crystal	space group	system	functional	remark	result	measured
U3Si	I4/mmm	started as Fmmm	PBEsol	-	formation enthalpy -0.24 eV atom⁻¹	U3Si (I4/mcm): formation enthalpy = -100 kJ/mol (fluorine bomb calorimetry)
CuAl$_{3}$P$_{2}$S$_{2}$	P$\bar{4}$m2	on the lattice of CuAl3P2Se2	PBEsol	-	bulk modulus K 60 GPa	-
Zr$_{2}$TiCo$_{3}$Cu$_{6}$	Cmcm	-	HSE06	doubtful: it includes the strain energy of another functional's geometry	formation enthalpy 0.03 eV atom⁻¹	-
Mo$_{3}$Co$_{3}$Ru$_{2}$	Pmm2	-	AM05	doubtful	mean density of states in a window of roughly ±0.2 eV centred on E$_{F}$ 1.278 states/eV per atom	-
RbSeO$_{2}$F	P2$_{1}$/m	-0.8% biaxial strain in the (001) plane	WC	-	calculated bandgap 3.61 eV	-
Sr2OTe	P4/nmm	at 6 GPa	MGGAC	-	onset of the high-absorption region (α ≥ 10/μm) 3.740 eV; reflectance (589 nm) 14.84 %; refractive index at 589 nm 2.253; k at 589 nm 0.000; refractive index at 193 nm 2.381; k at 193 nm 1.102	-
C$_{4}$O$_{2}$S$_{4}$	P2$_{1}$/c	-	HISS	-	calculated bandgap 3.93 eV	-
CdZn2S3	P3m1	-	MACE-MPA-0 (machine-learned potential)	-	second-order elastic constant C$_{44}$ 17.74 GPa; Poisson's ratio (Voigt–Reuss–Hill average) 0.334; speed of sound (longitudinal, polycrystalline) 4.649 km s⁻¹; shear sound speed (polycrystalline) 2.324 km s⁻¹; Debye temperature from elastic constants 276.5 K	-